Computed values

When tetragonal Cr$_2$ZnGa (I4/mmm) is calculated with DFT-PBEsol (remark: doubtful), the v$_L$ (polycrystal) is 4.548 km/s, the shear sound speed (polycrystalline) is 2.344 km/s and the θ$_D$ from elastic constants is 332.5 K.
When tetragonal Y$_2$Pd$_3$ZnSi$_4$ (P$\bar{4}$m2) is calculated with PET-OMAD-S (machine-learned potential), the elastic stiffness coefficient c$_{44}$ is 51.75 GPa, the polycrystalline Poisson's ratio ν (Hill average) is 0.357, the v$_L$ (polycrystal) is 5.173 km/s, the shear sound speed (polycrystalline) is 2.441 km/s and the θ$_D$ from elastic constants is 319.5 K.
When C13H10N4Te5 (C2) (-1.5% biaxial strain in the (010) plane) is calculated with r²SCAN+D3(BJ), the average electron effective mass is 2.90 m0.
We ran DFT-PBEsol on cubic CrIr$_3$ (Pm$\bar{3}$m) (+1.5% shear strain between [110] and [001]) and found that its net magnetic moment μ is 0.28 μB/atom.
We ran DFT (r2SCAN) on tetragonal Zr$_2$Co$_2$Sn (P4/mbm) and found that its density of states within about 0.2 eV of the Fermi energy is 0.744 states/eV per atom.
When PtCu3 (Pmm2) (-2% uniaxial strain along [010]) is calculated with optB88-vdW, the density of states within about 0.2 eV of the Fermi energy is 0.319 states/eV per atom and the mean carrier speed at the Fermi energy is 6.501 10⁵ m/s.
We ran DFT (r2SCAN) on tetragonal Cd$_3$SnSe$_4$ (I$\bar{4}$2m) and found that its unit cell dimension a is 6.303 Å, its unit-cell edge length c is 12.52 Å, its theoretical density is 5.154 g/cm3 and its average nearest-neighbor distance is 2.695 Å.
We ran hybrid DFT (HSE06) on NiTiO3 (R32) (-1.5% biaxial strain in the (0001) plane) (remark: not the ground state) and found that its maximum local spin moment is 1.692 Bohr magnetons. As measured, unstrained NiTiO3 (R-3) has an ordered moment of 2.25 μB (for Ni).
We ran DFT (r2SCAN) on tetragonal YPd$_5$Al$_2$ (I4/mmm) and found that its ΔH$_f$ is -0.97 eV/atom.
When rhombohedral ordered Ba$_{0.5}$Ca$_{1.5}$Pt$_3$Cu (R3m) is calculated with vdW-DF-cx (remark: doubtful: it includes the strain energy of another functional's geometry), the ΔH$_f$ is -0.76 eV/atom.
When Sr2Au4AgSn3 (P-4m2) (-1% biaxial strain in the (001) plane) is calculated with hybrid DFT (HSE06), the density of states within about 0.2 eV of the Fermi energy is 0.306 states/eV per atom, the strain energy is 0.967 meV per atom and the half-trace of the in-plane stress tensor (compression negative) is -0.687 GPa.
When Zr3NbTi2Ge4 (Amm2) is calculated with DFT-PBEsol, the reflectance at 589 nm is 50.81 %, the refractive index at 589 nm is 3.478, the k at 589 nm is 2.869, the refractive index at 193 nm is 2.020 and the k at 193 nm is 2.833.
We ran DFT-PBEsol on monoclinic ordered InGaS$_{0.5}$Te$_{2.5}$ (Cm) and found that its atomic volume is 31.2 Å³/atom.
When Cd5Li4 (I4/mmm) is calculated with DFT-PBEsol, the atomic volume is 18.7 Å³/atom.
We ran PET-MAD-S 1.6 (machine-learned potential) on triclinic Au$_5$ScS$_4$ (P$\bar{1}$) and found that its atomic volume is 21.1 Å³/atom.
When tetragonal Sc$_4$WMn$_5$ (P4/mmm) is calculated with rev-vdW-DF2 (remark: doubtful: it includes the strain energy of another functional's geometry), the ΔH$_f$ is 0.05 eV/atom.